DFT results

formula  space group  case  theory  remark  result  lab value
Mo6IrAu  Pm-3  -  r²SCAN  -  calculated bandgap energy 0.00 eV  -
OsSe2  Pa-3  -  SCAN  doubtful  DOS within ~0.4 eV of EF 0.052 states/eV per atom  -
δ-WN  P-6m2  -  r²SCAN  -  Debye characteristic temperature from elastic data 516.0 K  -
Li3TlCr2F12  P-3  -  r²SCAN  -  magnetic moment 0.33 μB per atom  -
BaAl2HfO6  P21/m  -  GGA-PBEsol  -  formation energy per atom -2.95 eV atom⁻¹  -
TiReS4  P-6m2  at 2 GPa  LDA  -  magnetic moment 0.00 μB per atom  -
Ga2NP  P-6m2  -  rev-vdW-DF2  -  formation energy per atom 0.35 eV atom⁻¹  -
CaZnO2  P-6m2  -  GGA-PBEsol  without LO-TO splitting  maximum zone-center phonon frequency (no LO-TO splitting) 526 cm⁻¹  -
VSnSe4  P-3m1  keeping the TaSnSe4 lattice  PBE+D3(BJ)  -  magnetic moment 0.18 μB per atom  -
CuSn4AuBi4  C2  -  GGA-PBE  -  DOS within ~0.2 eV of EF 0.517 states/eV per atom  -
ZnTe  P6422  +0.75% isotropic strain within the (0001) plane  GGA-PBEsol  -  lattice strain Δd/d0 of the (0001) planes -0.647 %  -
PbGe  F-43m  -  CHGNet 0.3.0 (machine-learned potential)  -  atomic volume 34.1 Å^3/atom  -
Na6TiVO7  Pc  -  PBE+U  -  unit-cell parameter a 6.015 Å; b-axis length 8.570 Å; c-axis length 10.48 Å; conventional unit cell angle β 122.2 °  -
CoNiCu2  Pmm2  uniaxially strained by +2% along [100], zero transverse strain  GGA-PBE  -  mean nearest-neighbour (NN) spacing 2.493 Å; shortest Cu nearest-neighbour distance 2.504 Å; distance from Cu to its farthest first-shell neighbor 2.643 Å  -
Mo3Se5S  -  two-dimensional crystal  GGA-PBE  -  unit-cell parameter a 5.705 Å; mean nearest-neighbour (NN) spacing 2.483 Å; distance between the outermost atomic planes 3.390 Å; shortest Mo nearest-neighbour distance 2.410 Å; distance from Mo to its farthest first-shell neighbor 2.546 Å  -
GeSb2Te4  -  sheet  MS2  doubtful  electron affinity (EA) 4.12 eV  -
W3MoSi8  C2/m  -0.75% uniaxial strain along [100]  GGA-PBEsol  -  distance from W to its farthest first-shell neighbor 2.614 Å; mean lateral strain ε_lat 0.137 %  -
CdNiGe2O4  Cm  keeping the CdSnGe2O4 lattice  GGA-PBE  -  DOS within ~0.2 eV of EF 0.082 states/eV per atom; spin polarization near EF 6.99 %; largest local spin magnetic moment μ_spin 1.526 μB  -
low quartz (SiO2)  -  -  GGA-PBE  -  Hill-averaged shear modulus GH 42.21 GPa; VRH-averaged elastic modulus E 87.40 GPa; energy relative to the P3121 phase 0.00 meV atom⁻¹; ν (Hill average) 0.035; speed of sound (longitudinal, polycrystalline) 5.949 km/s  shear modulus 45 GPa (quartz), Young's modulus 75.8 GPa (quartz, single crystal, whisker, 2-10 micron), Poisson's ratio 0.084 (single crystal, Hill average of measured single-crystal constants), longitudinal speed of sound 6.02 km/s (from the elastic constants, on a single crystal)
AuCoAs  P-62m  under 2.5 GPa pressure  GGA-PBEsol  -  magnetic moment 0.29 μB per atom  -
YSc2InN4  R-3m  uniaxially strained by -1.2% along [0001]  GGA-PBEsol  -  static k value 49.5  -
BN  -  sheet, +1.2% uniaxial strain along a shortest lattice vector  PET-MAD-S 1.6 (machine-learned potential)  without LO-TO splitting  maximum zone-center phonon frequency (no LO-TO splitting) 1217 cm⁻¹  -
Li4Co3OF8  Cm  -1% isotropic strain within the (100) plane  r²SCAN  -  magnetic moment 0.56 μB per atom  -
KNbO3  Pm-3m  -  HSE06@PBE  -  calculated bandgap energy 3.40 eV  -